Calculated properties

| crystal | space group | case | experimental value | theory | formation energy [eV per atom] |
|---|---|---|---|---|---|
| K₂Pt₇In₂Sn₆ | P3̄m1 | - | - | r2SCAN+rVV10 | -0.50 |
| Pb₂PtHfSn₂O₁₂ | P2/c | - | - | r2SCAN+rVV10 | -1.71 |
| K₃LuF₆ | Ia3̄ | - | - | r2SCAN+rVV10 | -3.56 |
| Ti3Sn3Os2O16 | Pmm2 | - | - | r2SCAN+rVV10 | -2.23 |
| platinum monosilicide | I4/mmm | - | PtSi (Pnma): formation enthalpy = -120 kJ/mol (298.15 K) | DFT (r2SCAN) | -0.44 |
| KBiTeS | P2₁/c | - | - | r2SCAN+rVV10 | -0.79 |
| BaThZr5Pb | Cmcm | - | - | DFT (PBEsol) | -0.09 |
| LiRhP2O7 | P21 | - | - | r2SCAN+D4 | -2.09 |
| Ni₃Pd | P6₃/mmc | - | - | DFT (r2SCAN) | 0.07 |
| Zr₃₆Ni₁₁N₁₂Po | Pm | - | - | DFT (r2SCAN) | -1.03 |
| Sr₄ThO₂(O₂)₄ | I4/m | - | - | DFT (r2SCAN) | -2.34 |
| BaCN2 | C2/m | - | BaCN2 (phase not stated): formation enthalpy = -63.6 kcal/mol (298 K) | r2SCAN+rVV10 | -0.95 |
| Co₄₈Si₂₃C | Pm | - | - | DFT (r2SCAN) | -0.27 |
| TbOs₂P | P2₁/c | without spin polarization | - | DFT (r2SCAN) | -0.45 |
| BeGeAs₂ | Pna2₁ | - | - | DFT (r2SCAN) | -0.23 |
| Ti₃Cu₂C₂ | R3̄m | - | - | DFT (r2SCAN) | -0.55 |
| Co₃GeSi₅ | P3̄m1 | - | - | DFT (r2SCAN) | -0.32 |
| cubic potassium silicofluoride | - | - | formation enthalpy = -2956 kJ/mol (298.15 K, National Bureau of Standards evaluated thermochemical data) | DFT (r2SCAN) | -3.42 |
| Cu₁₃Be₃Ge₂ | P6̄m2 | - | - | DFT (r2SCAN) | 0.02 |
| Pb₅Sn₅Se₉S | Cm | - | - | vdW-DF3-opt2 | -0.49 |
| double perovskite strontium magnesium tungstate | I4/m | - | - | r2SCAN+rVV10 | -3.09 |
| CuSiO3 | P4/m | - | - | r2SCAN+U+rVV10 | -2.11 |
| Ba2Sc8Ir5Al3 | I4/mmm | - | - | DFT (PBEsol) | -0.64 |
| Pb₄ZnBeSi₄O₁₄ | P4̄ | - | - | DFT (r2SCAN) | -2.35 |
| Nb₂Ni₃Si | P2₁/m | - | - | DFT (r2SCAN) | -0.44 |
| Sr₁₆Ag₂Zr₃Ti₁₁O₄₈ | P1 | - | - | r2SCANh | -3.19 |
| Rh3InPb2 | Cmmm | - | - | DFT (PBEsol) | -0.05 |
| Y₂AgSi₃ | P6/mmm | - | - | DFT (r2SCAN) | -0.66 |
| SrBe4O5 | Cmm2 | - | - | DFT (r2SCAN) | -2.91 |
| Cu₂Ga | R3m | - | - | DFT (PBEsol) | -0.12 |
| K₉Sb₃H₅F | P4mm | - | - | r2SCAN+rVV10 | -0.72 |
| BaLaCuS3 | Pnma | - | - | DFT (r2SCAN) | -2.00 |